Relaxed structures from a DFT study of Mn on Hf's site in HfO2 (Pca21)

They can include metastable forms and reference structures, such as a clean host or a free molecule. Learned potentials proposed many of the starting structures, and made any amorphous part.

A periodic cell (Hf31MnO64, charge +3), relaxed in HSE06 with forces of up to 0.16 eV/Å left:
96
Lattice="10.4923 0 0 5.2462 -10.0601 0 5.2462 0 -10.1175" pbc="T T T"
Hf 15.89 -8.858 -10.083
Hf 18.497 -6.222 -10.052
Hf 13.352 -6.067 -10.055
Hf 15.992 -3.952 -10.087
Hf 10.676 -3.883 -10.104
Hf 8.061 -1.216 -10.102
Hf 13.19 -1.129 -10.107
Mn 10.925 -9.001 -9.835
O 19.998 -9.89 -9.047
O 14.57 -9.882 -8.852
O 6.725 -0.105 -8.852
O 11.923 -5.184 -8.815
O 17.175 -5.21 -8.832
O 9.306 -4.838 -8.841
O 14.547 -4.82 -8.826
O 11.963 -0.1 -8.825
O 11.192 -7.91 -8.353
O 5.988 -2.821 -8.363
O 11.227 -2.806 -8.374
O 16.451 -7.83 -8.309
O 8.604 -7.187 -8.3
O 13.828 -7.182 -8.327
O 8.585 -2.15 -8.306
O 13.825 -2.1 -8.295
Hf 7.726 -3.828 -7.552
Hf 5.092 -1.179 -7.59
Hf 10.351 -1.162 -7.568
Hf 13.013 -8.845 -7.525
Hf 18.185 -8.811 -7.537
Hf 10.333 -6.177 -7.544
Hf 15.564 -6.193 -7.519
Hf 12.942 -3.794 -7.549
O 9.097 -9.857 -6.393
O 14.346 -9.859 -6.327
O 6.459 -5.196 -6.312
O 11.698 -5.184 -6.292
O 9.085 -4.836 -6.314
O 14.313 -4.824 -6.303
O 6.482 -0.171 -6.34
O 11.71 -0.164 -6.301
O 7.136 -7.864 -5.779
O 12.382 -7.85 -5.8
O 9.764 -7.202 -5.786
O 15 -7.194 -5.764
O 7.14 -2.847 -5.788
O 12.376 -2.829 -5.786
O 4.527 -2.154 -5.794
O 9.772 -2.164 -5.803
Hf 10.655 -8.887 -5.073
Hf 15.892 -8.876 -5.056
Hf 8.039 -6.189 -5.051
Hf 5.396 -3.833 -5.058
Hf 8.03 -1.167 -5.07
Hf 13.282 -1.163 -5.089
Hf 13.258 -6.174 -5.031
Hf 10.648 -3.825 -5.017
O 9.239 -9.857 -3.82
O 14.501 -9.852 -3.841
O 6.626 -5.223 -3.792
O 11.891 -5.21 -3.765
O 9.258 -4.864 -3.787
O 14.511 -4.828 -3.787
O 6.622 -0.212 -3.797
O 11.877 -0.212 -3.771
O 11.178 -7.885 -3.271
O 3.32 -2.179 -3.278
O 8.606 -2.211 -3.299
O 5.964 -7.9 -3.237
O 8.55 -7.212 -3.235
O 13.846 -7.209 -3.205
O 5.953 -2.869 -3.237
O 11.201 -2.859 -3.217
Hf 7.693 -8.916 -2.593
Hf 5.099 -6.185 -2.61
Hf 7.707 -3.849 -2.561
Hf 10.287 -1.103 -2.579
Hf 12.909 -8.907 -2.541
Hf 10.315 -6.214 -2.544
Hf 12.943 -3.854 -2.522
Hf 5.047 -1.189 -2.546
O 8.872 -0.029 -1.411
O 8.961 -9.873 -1.253
O 6.493 -5.335 -1.227
O 11.729 -5.281 -1.238
O 3.879 -5.017 -1.238
O 9.142 -4.762 -1.245
O 6.321 -0.171 -1.231
O 1.037 -0.147 -1.14
O 7.207 -2.872 -0.752
O 4.505 -2.237 -0.763
O 12.461 -7.904 -0.707
O 9.715 -7.202 -0.73
O 1.892 -2.866 -0.734
O 9.746 -2.248 -0.731
O 7.139 -7.935 -0.618
O 4.706 -7.573 -0.648
